DFT results

IrCuAl3 (space group No. 156) was studied in DFT (PBEsol), where its density equals 7.373 g cm⁻³, its ⟨dNN⟩ equals 2.477 angstrom, its a equals 4.173 angstrom, its lattice constant c equals 5.029 angstrom and its mean Ir-site bond distance (CN = 11) equals 2.618 angstrom. Al (ε_biax = +1.5% in the (001) plane, all other strains zero) was studied in PBE+D4 (remark: doubtful: the k-mesh, or the interpolation on it, may be too coarse), where its E_strained − E_unstrained equals 5.100 meV atom⁻¹ and its ⟨σ∥⟩ (tension positive) equals 3.130 GPa. Within PW91, A15 Ta3Si (space group Pm-3n) is found to have a near-Fermi-level density of states (DOS, window half-width ≈ 0.2 eV) of 1.052 states/eV per atom. Within LAK, ordered Sc0.5Al0.5N (space group No. 160) (+0.8% [1-100] uniaxial strain) (remark: doubtful: the k-points may have missed a band edge, or a crossing of bands) is found to have an effective mass of electrons of 1.83 m₀. Within DFT (PBEsol), TaMo2 (space group No. 139) is found to have a V/N of 16.0 Å3/atom. rutile MgF2 (space group P42/mnm) (+2% uniaxial strain along [001], other dimensions held) was studied in DFT (PBEsol), where its ⟨dNN⟩ equals 1.996 angstrom, its minimum first-shell coordination distance d_min of F equals 1.996 angstrom and its maximum first-shell F–neighbour separation r_max equals 2.024 angstrom. rock-salt AgCl was studied in DFT (PBEsol), where its bulk modulus equals 57 GPa. Measurements on it find a bulk modulus of 44 GPa (adiabatic). ε-ZrH2 was studied in DFT (PBEsol), where its density equals 5.780 g cm⁻³, its ⟨dNN⟩ equals 2.065 angstrom, its a equals 3.517 angstrom, its lattice constant c equals 4.331 angstrom and its mean Zr-site bond distance (CN = 8) equals 2.065 angstrom. In the lab, ZrH2 (I4/mmm) shows a density of 5.74 g/cm³ and a = 3.527, c = 4.46 Å (diffraction). Within PET-OMAD-S (machine-learned potential), chalcopyrite Ga0.5Al0.5N is found to have a V/N of 10.9 Å3/atom. Within r2SCAN meta-GGA, CuAl2-type Ta2Ni (space group I4/mcm) is found to have a near-Fermi-level density of states (DOS, window half-width ≈ 0.2 eV) of 0.868 states/eV per atom. Within DFT (PBEsol), LiI (space group Fm-3m) (-1.5% biaxial strain in the (001) plane) is found to have a V/N of 25.2 Å3/atom. When unstrained LiI (Fm-3m) is measured, the volume is 27.00 Å³/atom (diffraction). half-Heusler NbCoSb was studied in DFT-LDA, where its near-Fermi-level density of states (DOS, window half-width ≈ 0.2 eV) equals 1.487 states/eV per atom and its mean Fermi velocity ⟨vF⟩ equals 2.142 10⁵ m/s.